Calculated properties

Formula; Space group; Case; Method; Remark; ω_max(Γ) [cm-1]; measured
Ti; P6/mmm; +1.6% biaxial strain in the (11-20) plane; r2SCAN meta-GGA; without LO-TO splitting; 228; -
tetragonal lead titanate; P4mm, #99; -; GGA-PBEsol; without LO-TO splitting; 656; highest zone-centre phonon = 794 cm⁻¹ (tetragonal, single crystal, A1(LO3) mode, Raman)
disilicon dinitride oxide; Cmc21, #36; under uniaxial strain of -1% in the [100] direction; GGA-PBE; without LO-TO splitting; 1056; -
ordered Na0.5Li0.5Te; P63/mmc, #194; -; PET-OMat-S (machine-learned potential); without LO-TO splitting; 183; -
SrHgPBr; Pmm2; -; GGA-PBE; without LO-TO splitting; 331; -
silica; I41/amd, #141; -; GGA-PBEsol; without LO-TO splitting; 923; SiO2 (rutile (stishovite), P42/mnm): highest zone-centre phonon = 967 cm⁻¹ (Raman scattering)
ordered Zr0.25Ti0.75O2; P2/m, #10; -; r2SCAN meta-GGA; without LO-TO splitting; 805; -
α-gallium; -; uniaxial ε_[010] = +2%, ε_⊥ = 0; PET-OMat-S (machine-learned potential); without LO-TO splitting; 214; unstrained Ga (Cmce): highest zone-centre phonon = 246 cm⁻¹ (Raman scattering)
CdI2-type hafnium diselenide; -; -; PBE+D3(BJ); without LO-TO splitting; 219; -
Ca2NH; P-3m1; -; PET-OMAD-S (machine-learned potential); without LO-TO splitting; 743; -
Ta5AlSiC3; R3m, #160; -; SevenNet-l3i5 (machine-learned potential); without LO-TO splitting; 588; -
KCu3O2; R-3m, #166; constrained to the AgCu3O2 lattice; GGA-PBEsol; without LO-TO splitting; 727; -
wurtzite HgTe; P63mc; -; DFT-LDA; without LO-TO splitting; 142; HgTe (zinc blende, F-43m): highest zone-centre phonon = 116 cm⁻¹ (film, 1.5 K, resonant Raman scattering)
ordered AlP0.4As0.4Sb0.2; Imm2, #44; -; GGA-PBEsol; without LO-TO splitting; 425; -
ordered In0.2Ga0.8As; Imm2, #44; -; SevenNet-l3i5 (machine-learned potential); without LO-TO splitting; 233; -
ZnSnO2; P4mm; -; vdW-DF-cx; without LO-TO splitting; 511; -
PbSi3; P-4m2; on the lattice of SnSi3; PET-OMAD-S (machine-learned potential); without LO-TO splitting; 466; -
RbF; Fm-3m; +2% uniaxial strain along [110], other dimensions held; DFT-LDA; without LO-TO splitting; 176; unstrained RbF (Fm-3m): highest zone-centre phonon = 156 cm⁻¹ (far-infrared reflection)
3C-aluminum nitride; -; -; GGA-PBE; without LO-TO splitting; 636; AlN (F-43m): highest zone-centre phonon = 646 cm⁻¹ (film, infrared spectroscopic ellipsometry)
PtNi3GeSi3; Pm, #6; -; SevenNet-l3i5 (machine-learned potential); without LO-TO splitting; 389; -
boron arsenide; -; sheet; r2SCAN+D3(BJ); without LO-TO splitting; 844; -
lutetium scandate; P3m1, #156; -; GGA-PBEsol; without LO-TO splitting; 545; -
TiTa2MoCo8; P3m1, #156; -; MACE-MPA-0 (machine-learned potential); without LO-TO splitting; 324; -
YbSi; Cmcm, #63; under uniaxial strain of +1.6% in the [100] direction; r2SCAN meta-GGA; without LO-TO splitting; 394; -